Calculated properties

In the lab, SiO2 (P42/mnm) shows an optical gap of 8.75 eV (single crystal, 290 K, optical absorption threshold). When SiO2 in Cc is calculated with HSE06 hybrid DFT, the calculated lowest direct band-gap energy E_dir is 7.334 eV. When Nb2O5 (P2/m) is measured, the formation enthalpy is -454 kcal/mol (high-temperature form, 298 K). When Nb2O5 in P2/m is calculated with DFT (PBE), the formation energy is -2.62 eV per atom. In the lab, FeAs2 (Pnnm) shows a volume of 15.24 Å³/atom (diffraction). We ran MACE-MPA-0 (machine-learned potential) on FeAs2 in Pnnm and found that its average volume per atom is 14.9 Å³/atom. We ran r2SCAN meta-GGA on a 2D slab of ordered ZrAsCl0.5Br0.5 (remark: doubtful) and found that its conduction band minimum below the vacuum level is 3.83 eV.